Computed values

Task: estimate the GGA-PBEsol result for Ag5InSnSb [No. 25].
Answer: volume 19.4 Å³/atom

Experiment gives Zr3Au (Pm-3n) a volume of 20.64 Å³/atom (diffraction).
Task: estimate the GGA-PBE result for A15 Zr3Au [Pm-3n].
Answer: volume 21.1 Å³/atom

In the lab, ZrSi (Cmcm) shows a volume of 17.49 Å³/atom (diffraction).
Q: What does DFT-LDA give for zirconium monosilicide (ZrSi) [No. 65]?
A: The volume is 17.2 Å³/atom.

Task: estimate the PET-OMAD-S (machine-learned potential) result for ordered Ga0.5Al0.5P [No. 160].
Answer: volume 20.5 Å³/atom

Q: What does GGA-PBE give for TmNi2Si2 [No. 139]?
A: The volume is 15.0 Å³/atom.

Q: What does PBE+D3(BJ) give for PtTeSe [No. 156]?
A: The volume is 21.7 Å³/atom.

In experiments on TiAl2 (Cmmm), the volume is 16.09 Å³/atom (diffraction).
Q: What does GGA-PBEsol give for TiAl2 [No. 63]?
A: The volume is 15.8 Å³/atom.

Q: What does GGA-PBE give for magnesium selenate (MgSeO4) [No. 63] (+3% biaxial strain in the (001) plane)?
A: The volume is 13.3 Å³/atom.

Task: estimate the GGA-PBEsol result for Mg2C [Fm-3m].
Answer: volume 13.3 Å³/atom

Q: What does GGA-PBEsol give for BaW6O18 [No. 183] (+3% biaxial strain in the (0001) plane)?
A: The volume is 15.4 Å³/atom.

Task: estimate the SevenNet-l3i5 (machine-learned potential) result for Ti3NbCo8 [R3m].
Answer: volume 12.4 Å³/atom

Experiment gives TiC (Fm-3m) a volume of 10.13 Å³/atom (diffraction).
Q: What does PET-OMAD-S (machine-learned potential) give for cubic titanium(IV) carbide?
A: The volume is 9.9 Å³/atom.

Q: What does DFT-LDA give for TiNbSi2 [Pmmm]?
A: The volume is 14.6 Å³/atom.

Task: estimate the GGA-PBE result for B4N3As [No. 8].
Answer: volume 7.8 Å³/atom

Task: estimate the r²SCAN result for NaBaTiBiO6 [No. 216].
Answer: volume 13.3 Å³/atom

Task: estimate the PET-OMAD-S (machine-learned potential) result for AgGaSSe [C2] (C2 order).
Answer: volume 22.6 Å³/atom